First-principles data

crystal & space group & theory & volume [Å³ per atom] & measured \\
\hline
AgScSe2 & R3m, rhombohedral & r²SCAN+D4 & 23 & - \\
phenakite-type BeF4Li2 & - & r²SCAN0 & 10 & volume 10.82 Å³/atom (diffraction) \\
CrFe3O6 & R-3, rhombohedral & r²SCAN+U & 10 & - \\
Sc2Zr5O13 & P1 & GGA-PBE & 12 & - \\
BrFHg4O2 & Cc, monoclinic & r²SCAN+D4 & 20 & - \\
BaCoFe3O7 & P1, triclinic & r²SCAN+U & 13 & - \\
BBeLiO3 & P1, triclinic & r²SCANh & 8 & BBeLiO3 (P-1): volume 8.54 Å³/atom (293 K, diffraction) \\
PbCu(OH)4 & P1 & r2SCAN meta-GGA & 11 & - \\
CuIO2Sr2 & R-3m, rhombohedral & r2SCAN meta-GGA & 24 & - \\
GaNbTe & I4/mmm, tetragonal & r2SCAN meta-GGA & 22 & - \\
CCr2 & Pnnm, orthorhombic & GGA-PBE & 10 & - \\
CuAlSi2P4 & I-42m & r²SCAN+rVV10 & 18 & - \\